K2BaSrI6 in R3, -1% biaxial strain in the (0001) plane by HSE => calculated E_g (direct) 5.151 eV
TiSi2C3 in P3m1, at 20 GPa by evGW0@r2SCAN => calculated E_g (direct) 1.966 eV
CaNiC2 in Amm2 by HSE (remark: doubtful) => calculated E_g (direct) 0.805 eV
AgCuAl2S4 in I-4 by r²SCAN => calculated E_g (direct) 2.177 eV
Mg2ZnS3 in P-3m1 by WC => calculated E_g (direct) 2.099 eV
Na3InP2 in Ibam, -1% biaxial strain in the (001) plane by LDA => calculated E_g (direct) 0.700 eV [experimental value: unstrained Na3InP2 (P21/c): band gap = 1.37 eV (powder, UV-Vis reflectance)]
LiMgN in F-43m by GGA-PBEsol => calculated E_g (direct) 2.440 eV [experimental value: LiMgN (alloy, Fm-3m): band gap = 3.3 eV]
Cd2YSbO6 in R3, on the lattice of Cd2YBiO6 by r²SCAN => calculated E_g (direct) 2.198 eV